{"compound": "rhombohedral Ag3Ca2Mg14", "space_group": "R-3m, no. 166", "system": "wavelength: 350, thickness: 10", "method": "DFT-PBEsol", "b* color value (+ yellow, − blue)": 0.00, "chroma in the L*a*b* color space": 1, "total solar absorptance of a smooth, flat surface [%]": 20, "daylight transmittance at a film thickness of 10 nm [%]": 26, "bandwidth of hyperbolic dispersion [eV]": 0.00, "absolute reflectance anisotropy between polarizations at 350 nm [points]": 1}
{"compound": "SrPtAs", "space_group": "P63/mmc", "method": "isotropic Eliashberg theory in PBEsol", "superconducting critical temperature Tc from the isotropic Eliashberg equations [K]": 4.2, "experiment": "superconducting temperature 2.4 K (by magnetisation, on a polycrystal)"}